At the HSE06 level, ordered Ga$_{0.5}$Al$_{0.5}$BO$_3$ [R$\bar{3}$, rhombohedral] shows a volume of 8 Å³/atom. According to r2SCAN, KCr3O2N2 [R-3m] has a volume of 10 Å³/atom. At the vdW-DF-cx level, Pb2ZrTiO6 [R3m] shows a volume of 13 Å³/atom. At the r²SCAN+rVV10 level, ScLuHo$_2$S$_6$ [R3, rhombohedral] shows a volume of 23 Å³/atom. At the r2SCAN level, Au$_4$Ce$_3$Si$_4$ [Immm, orthorhombic] shows a volume of 21 Å³/atom. At the r²SCAN+U+rVV10 level, vanadium monoxide (VO) [Amm2, orthorhombic] shows a volume of 10 Å³/atom. When VO (Fm-3m) is measured, the volume is 8.74 Å³/atom (diffraction). At the PBE level, Ni$_3$VMg$_2$Sb$_3$ [Imm2, orthorhombic] shows a volume of 18 Å³/atom. According to r²SCANh, ordered In$_{0.5}$Al$_{0.5}$P [Pmc2$_1$, orthorhombic] has a volume of 23 Å³/atom. At the r²SCAN+rVV10 level, arsenic trioxide (As$_2$O$_3$) [Fdd2, orthorhombic] shows a volume of 16 Å³/atom. In the lab, As2O3 (P21/c) shows a volume of 15.74 Å³/atom (diffraction). According to r²SCAN+rVV10, K2PdBr3F [Amm2] has a volume of 27 Å³/atom. According to HSEsol, Au$_3$RbSe$_2$ [P$\bar{3}$m1, trigonal] has a volume of 29 Å³/atom. In the lab, it shows a volume of 28.17 Å³/atom (diffraction). According to PBE, NbCr$_2$O$_6$ [P312, trigonal] has a volume of 10 Å³/atom.